Simulation summary

formula	symmetry	case	theory	remark	result	experiment
pyrochlore In2Ge2O7	-	substitutional Co impurity at the In site, 1/8 substitution	r²SCAN+rVV10	-	substitution energy 2.94 eV	-
BaAu2Sn	R-3m	-	PBEsol	-	lowest optical phonon at the zone centre (negative if imaginary) 56.30 cm⁻¹	-
Mg2Zn5Te7	Imm2	Cu substituting for Zn (site 2 of 3), 1 in 10	HSE06	doubtful: it includes the strain energy of another functional's geometry	substitution energy 1.62 eV	-
AgInTe2	P3m1	-	PBEsol	-	volume 33.0 Å³ per atom	AgInTe2 (I-42d): volume = 33.02 Å³/atom (diffraction)